Calculated properties

When AuSn4 [C2/c] is calculated with PBEsol, the lattice constant a is 6.545 Å, the lattice constant b is 11.79 Å and the lattice constant c is 6.464 Å.

We ran PBEsol on the Nb2TaCN2 (110) surface [I4mm] (6.6 Å thick) and found that its calculated band gap is 0.0 eV.

When the rutile TiO2 (100) surface [P42/mnm] (4.6 Å thick) is calculated with SevenNet-0+D3(BJ) (machine-learned potential), the surface energy is 0.9 J/m2. Experiment gives TiO2 (rutile, P42/mnm) a mean surface energy of 2.2 J/m² (calorimetry).

When the alpha-Co (0001) surface (14.1 Å thick) is calculated with PBE, the surface energy is 2.1 J/m2. In the lab, Co (β (HCP), P63/mmc) shows a mean surface energy of 2.1 J/m².

We ran PET-OMat-S (machine-learned potential) on ZnNi3O4 [Pm-3m] (remark: not the ground state) and found that its shear modulus (Hill average) is 81.98 GPa, its Young's modulus (Hill average) is 214.8 GPa, its highest zone-centre vibration of the computed cell is 454.8 cm⁻¹, its energy of mixing from NiO and ZnO in the Fm-3m structure is -1.754 meV/atom, its Poisson's ratio (Hill average) is 0.310 and its longitudinal speed of sound in a polycrystal is 6.736 km/s.

We ran HSE06@PBE on a neutral S vacancy (site 2 of 2) in WSeS [P-3m1] (36-atom cell) and found that its calculated widest gap near the Fermi level is 0.800 eV and its calculated gap between filled and empty levels is 0.800 eV. In the lab, WSeS (P3m1) shows an optical gap of 1.9 eV (film, 1 layer, 0 K, photoluminescence).

We ran SevenNet-0 (machine-learned potential) on the hexagonal PtPb (10-10) surface (14.9 Å thick) and found that its surface energy is 0.5 J/m2.

We ran PBE on Pt12Pd2Au [C2/m] (remark: doubtful) and found that its density of states within about 0.4 eV of the Fermi level is 1.471 states/eV per atom.